Calculated properties

| Crystal | Space group | Case | Theory | Remark | Result | lab value |
|---|---|---|---|---|---|---|
| W3MoS4Se4 | P3m1 | - | PBE+D3(BJ) | - | formation energy per atom -0.78 eV/atom | - |
| LaPd5 | P6/mmm | biaxial ε∥ = -1.5%, (0001) plane | GGA-PBE | - | volume 18.5 Å³/atom | unstrained LaPd5 (P6/mmm): volume = 17.97 Å³/atom (diffraction) |
| WSiC2 | Cm | biaxial ε∥ = -1.6%, (001) plane | GGA-PBEsol | - | volume 11.3 Å³/atom | - |
| InVTe4 | P2/m | biaxially strained by +2.25% in the (001) plane, cell otherwise fixed | PBE+D3(BJ) | - | D(E) averaged from about 0.2 eV below to about 0.2 eV above EF 0.770 states/eV per atom; spin polarisation in the vicinity of the Fermi level 18.46 %; largest local spin magnetic moment μ_spin 1.053 μB; ΔE vs. the undeformed cell 6.126 meV/atom; mean in-plane stress σ∥ (positive = tensile) 1.562 GPa | - |
| SnZnO2 | P3m1 | - | SevenNet-0 (machine-learned potential) | - | volume 16.2 Å³/atom | - |
| Cs2AgYCl6 | Fm-3m | - | WC | - | volume 29.0 Å³/atom | - |
| MoCrO6 | Amm2 | biaxially strained by +1.5% in the (001) plane, cell otherwise fixed | HSE06 hybrid DFT | - | theoretical band gap Eg 2.80 eV | - |
| La2AlTaO7 | Cmmm | - | r2SCAN meta-GGA | doubtful: it includes the strain energy of another functional's geometry | formation energy per atom -3.03 eV/atom | - |
| Mg2AsI | R3m | - | HSE06 hybrid DFT | - | theoretical minimum direct band gap 1.520 eV | - |
| chalcopyrite MgSiP2 | - | +0.8% uniaxial deformation along [001] | GGA-PBEsol | - | wavenumber of the lowest-lying optical phonon at the Brillouin zone centre (negative if imaginary) 113.9 cm-1 | - |
| K2AgAlCl6 | Fm-3m | biaxial ε∥ = -0.8%, (001) plane | HSE06 hybrid DFT | - | theoretical band gap Eg 3.63 eV | - |
| La2ZnVO6 | P4/mmm | - | PET-OMat-S (machine-learned potential) | - | volume 12.3 Å³/atom | - |
| In3GaO6 | R3 | +1.5% [11-20]/[0001] shear strain | GGA-PBE | doubtful | hole effective mass (harmonic mean over directions) 1.650 m0 | - |
| LiAg7O4 | C2/m | - | SevenNet-l3i5+D3(BJ) (machine-learned potential) | doubtful: it relaxed to a cell whose proportions differ from the given one's by over 8%; without LO-TO splitting | highest-frequency Γ mode without LO–TO splitting 887 cm-1 | - |
| Cs2TaPAs | Immm | - | GGA-PBE | - | ρ 4.802 g/cm3; average nearest-neighbor distance 2.905 Å; cell length a 4.927 Å; unit-cell edge length b 5.089 Å; c 15.24 Å; average Ta-site bond length (4 nearest neighbors) 2.504 Å | - |
| Sc2O3 | R-3c | -3% uniaxial strain along [1-100] | DFT-LDA | - | theoretical band gap Eg 4.09 eV | unstrained Sc2O3 (Ia-3): band gap = 6.0 eV (approximate) |
| BaSrZr2S6 | P-6m2 | - | GGA-PBE | - | cell length a 6.847 Å; c 6.242 Å; ρ 3.929 g/cm3; average nearest-neighbor distance 2.733 Å; min. S–1NN distance 2.561 Å; longest S bond length in the first coordination shell 2.561 Å | - |
| Ni2Cu3Al3 | C2/m | - | GGA-PBEsol | - | volume 12.3 Å³/atom | - |
| Mn3Fe3Sn2 | P-6m2 | - | DFT-LDA | - | formation energy per atom 0.10 eV/atom | - |
| GeSnSe4 | - | sheet, +1.6% biaxial strain in its plane | PBE0@PBE | - | theoretical minimum direct band gap 1.664 eV | - |
| Nb2AlC MAX phase | P63/mmc | - | AM05 | doubtful: it includes the strain energy of another functional's geometry | formation energy per atom -0.60 eV/atom | - |
| Hf2Ag | I4/mmm | - | GGA-PBEsol | - | wavenumber of the lowest-lying optical phonon at the Brillouin zone centre (negative if imaginary) 109.4 cm-1 | - |
| Sn2CGe | P-4m2 | at 6 GPa | rev-vdW-DF2 | - | theoretical band gap Eg 0.00 eV | - |
| BaSrNbZrO6 | Pmmm | - | GGA-PBEsol | - | volume 13.8 Å³/atom | - |